Simulation summary

D022 TiAl3 was studied in HSEsol, where its volume equals 15.4 Å³ per atom.
Within r²SCAN+D4, MnB4 [P21/c] (remark: in its own antiferromagnetic order) is found to have a net moment of 0.00 μB per atom.
Experimentally, KEuPSe4 (P21/m) has a = 6.847, b = 6.952, c = 9.044 Å (crystal structure refinement, on the paper's own axes). Within rev-vdW-DF2, KEuPSe4 [P21/m] is found to have a lattice constant a of 6.790 Å, a lattice constant b of 6.877 Å, a lattice constant c of 8.947 Å and a cell angle β of 107.88 degrees.
As measured, Ba4Cu3Ge20 (Pm-3n) has a volume of 22.53 Å³/atom (diffraction). Ba4Cu3Ge20 [Pm-3n] was studied in r²SCAN+rVV10, where its volume equals 22.3 Å³ per atom.